Calculated properties

Calculations on Ac2AsP (R-3m) with a fit to the RPA's screening (on r²SCAN's bands) yield a screening wave vector of 1.23 Å⁻¹.

Calculations on Ti3CH2 (R3m, No. 160) with r²SCAN yield a calculated bandgap of 0.00 eV.

With r²SCAN+rVV10, we obtain for indium aluminum nitride (In2AlN3) (Imm2, No. 44) a modulus of rigidity of 74 GPa and a modulus of elasticity of 193 GPa.

Calculations on rubidium hafnium nitride (RbHf5N6) (R-3m, No. 166) with r²SCAN yield a fraction of the Wulff shape covered by the predominant {hkl} family of 62 %, an equilibrium crystal shape (ECS) elongation of 1, a sphericity of the Wulff shape of 0.70 and an energy of formation of a 5 nm nanocrystal of -1.586 eV atom⁻¹.

With r²SCAN, we obtain for a (103) slab of barium cobalt gallium germanide (BaCoGaGe2) (I4mm, No. 107) a surface energy per unit area of 0.81 J/m².

Calculations on the (110) surface of CsNa2VS4 (I-42m) with r²SCAN (remark: perhaps lowered by a distortion) yield a surface energy per unit area of 0.28 J/m².

With r²SCAN, we obtain for the Tm-Lu-Al compound TmLu3Al8 (R3m, No. 160) a modulus of rigidity of 73 GPa and a modulus of elasticity of 172 GPa.

With r²SCAN+rVV10, we obtain for potassium gallium germanide (KGa2Ge) (P4/nmm, No. 129) an E_f of -0.21 eV atom⁻¹.

With r²SCAN, we obtain for DySbTe (P4/nmm) an E_f of -1.29 eV atom⁻¹.

Calculations on SnO (Pca21) with r²SCAN yield a net spin moment of 0.00 μB per atom.

Calculations on mercury zinc beryllium selenide (Hg4Zn3BeSe8) (P-4, No. 81) with r²SCAN+rVV10 yield an E_f of -0.53 eV atom⁻¹.

With r²SCAN+rVV10, we obtain for a (111) slab of vacancy-ordered double perovskite cesium hexaiodostannate(IV) a VBM depth below vacuum of 5.89 eV. As measured, Cs2SnI6 (Fm-3m) has an ionisation energy of 5.94 eV (powder, 300 K, UPS).

Calculations on CsHf6SnN9 (P3) with a learned potential, on a structure that the potential relaxed and DFT didn't yield a MLIP-relaxed volume (no DFT relaxation) of 16.77 Å^3/atom, an energy of formation ΔE_f from a machine-learned interatomic potential at the geometry optimized with that potential rather than DFT of -1.444 eV atom⁻¹ and a MLP-predicted formation energy with respect to competing phases for a structure relaxed by the MLP only, without DFT of 76 meV atom⁻¹.

With r²SCAN+rVV10, we obtain for Ba7I2F12 (P-3m1) an energy of the self-trapped hole level above the valence band maximum of 1.45 eV, a hole self-trapping energy of 0.46 eV and an energy barrier for small-polaron hopping of holes of 0.00 eV.

Calculations on the (0001) surface of Pt8Zn (P-3m1) with r²SCAN yield a surface energy per unit area of 1.48 J/m².

With HSE, we obtain for CaLaAgHgO4 (P2/m) a calculated smallest direct gap of 3.77 eV and a calculated SOC-corrected band gap of 3.56 eV.

With r²SCANh, we obtain for boric oxide (P-6, No. 174) a calculated bandgap of 7.40 eV. Measurements on B2O3 (phase not stated) find a band gap of 9.0 eV.

Calculations on NP-LaPtSn with r²SCAN yield a calculated density of 10.35 g/cm^3, a ΔE vs. competing phases of 15 meV atom⁻¹, a cohesive energy E_c of 5.42 eV atom⁻¹ and a density of states at the Fermi level of 0.67 per eV per atom.

With r²SCAN+D4, we obtain for Mo3S7Br4 (R-3m) a weighted surface energy of the Wulff shape of 0.15 J/m², a fraction of the Wulff shape covered by the predominant {hkl} family of 40 %, an equilibrium morphology flatness of 2.63, an equilibrium crystal shape (ECS) elongation of 1 and an energy of formation of a 5 nm nanocrystal of -0.651 eV atom⁻¹.

With r²SCAN+U, we obtain for Ca4NiFeMo2O12 (P-1) a largest local moment of 3.47 Bohr magnetons, a saturation magnetization of 0.00 T and an energy gain of the FM state over the most stable alternative spin configuration of -12 meV per magnetic atom.

Calculations on Co8(TeO4)(SO4)7 (Cmm2, No. 35) with r²SCAN+U yield a modulus of rigidity of 40 GPa and a modulus of elasticity of 103 GPa.

With r²SCAN, we obtain for RhZr2Te6 (R-3m) a modulus of rigidity of 10 GPa and a modulus of elasticity of 26 GPa.

With r²SCAN+rVV10, we obtain for the La-Rh compound La4Rh3 (I-43d, No. 220) a modulus of rigidity of 19 GPa and a modulus of elasticity of 51 GPa.

Calculations on TaNbO2I4 (Pmn21, No. 31) with HSE yield a volume per atom of 30.0 Å^3/atom.